Simulation summary

crystal	method	V/N [Å^3/atom]	lab value
white tin (tin)	GFN1-xTB (tight binding)	22.2	volume 27.06 Å³/atom (298 K, diffraction)